First-principles data

Crystal & Space group & Case & Method & Remark & Result & experiment \\
\hline
Ag4Nb & I4/m, #87 & on the lattice of NbPd4 & HSE06 hybrid DFT & - & lowest zone-center optical phonon frequency (negative if imaginary) 145.3 cm-1 & - \\
Ba2PbO4 & Pbam & - & r2SCAN+rVV10 & - & average volume per atom 17.6 Å³/atom & Ba2PbO4 (I4/mmm): volume = 17.44 Å³/atom (diffraction) \\
Ta2Si & P-3m1 & -1% biaxial strain in the (10-10) plane & DFT (PBEsol) & - & average volume per atom 17.1 Å³/atom & - \\
MoAl3Cu2 & P4/mmm & - & EAM (force field) & doubtful: it relaxed to a cell whose proportions differ from the given one's by over 8%; without LO-TO splitting & highest optical phonon frequency at Γ 273 cm-1 & - \\
BiNiPd & P-62m, #189 & - & PBEsol+DMFT & - & calculated bandgap 0.00 eV & - \\
Ga4C2SSe & I-4 & - & HSE06 hybrid DFT & doubtful: it includes the strain energy of another functional's geometry & heat of formation -0.20 eV atom⁻¹ & - \\
AsGa3Sb2 & P3m1, #156 & at 8 GPa & MACE-MPA-0 (machine-learned potential) & - & average volume per atom 24.7 Å³/atom & - \\
Bi3BrO4 & P4/mmm, #123 & - & evGW0@r2SCAN & - & calculated bandgap 1.70 eV & - \\
YNbGa & P4/nmm & on the lattice of YNbSi & HSE06 hybrid DFT & - & calculated bandgap 0.00 eV & - \\
BiCa2MgN & P4/mmm, #123 & - & r2SCAN meta-GGA & - & bulk modulus K 65 GPa & - \\
Ta6O & C2/m & at 10 GPa & DFT (PBEsol) & - & average volume per atom 15.4 Å³/atom & - \\
Hf2N & Pnnm, #58 & - & HSE06 hybrid DFT & - & calculated bandgap 0.00 eV & - \\
1T-NbSe2 & P-3m1 & at 4 GPa & DFT-LDA & - & average volume per atom 19.5 Å³/atom & NbSe2 (P-6m2) at ambient pressure: volume = 22.24 Å³/atom (diffraction) \\
Cd2O8Sn3 & C2/m, #12 & at 3 GPa & HSE06 hybrid DFT & - & calculated bandgap 3.06 eV & - \\
InMg2 & P-62m, #189 & - & DFT (PBEsol) & doubtful & density of states within about 0.2 eV of the Fermi energy 0.342 states/eV per atom & - \\
Br3ClIn4 & Cm, #8 & - & HSE06 hybrid DFT & - & heat of formation -0.78 eV atom⁻¹ & - \\